DFT results

[r2SCAN+rVV10] ScRuSb (Pnma): formation enthalpy = -0.77 eV/atom
[r2SCAN+rVV10] Ga2SrIBr5 (P2_12_12_1): ρ = 4.28 g/cm³, energy relative to competing phases = 2 meV atom⁻¹, E_coh per atom = 3.19 eV/atom
[r2SCAN+rVV10] SnPb2I2Cl4 (R-3m) (remark: without LO-TO splitting): highest phonon wavenumber at q = 0 (without LO–TO splitting) = 178 cm^-1
[GGA-PBEsol] delta′-dititanium nitride: V/N = 12.3 Å^3/atom [experimental value: volume = 12.58 Å³/atom (diffraction)]